r2SCAN+rVV10 predicts that rhombohedral Sb (No. 166) has an elastic tensor component C$_{33}$ of 42.5 GPa, an elastic tensor component C$_{44}$ of 38.4 GPa and an elastic tensor component C$_{66}$ of 39.1 GPa. Experiment gives it a C33 of 45 GPa (single crystal, 295 K), a C44 of 39.6 GPa (trigonal, single crystal, 298 K) and a C66 of 34.2 GPa (single crystal, 298 K).
vdW-DF3-opt2 predicts that cubic CaRbF$_{3}$ has a lattice parameter a of 4.446 Å. Experimentally, it has a = 4.452 Å.
LAK gives Cs2ZnGe3S8 (P2_1/c) (remark: it relaxed far from the starting structure) a formation enthalpy of -0.9 eV atom⁻¹.
BLYP predicts that hexagonal MnPtGa (P63/mmc) has an atomic volume of 16 Å3/atom. When MnPtGa (P63/mmc) is measured, the volume is 15.08 Å³/atom (diffraction).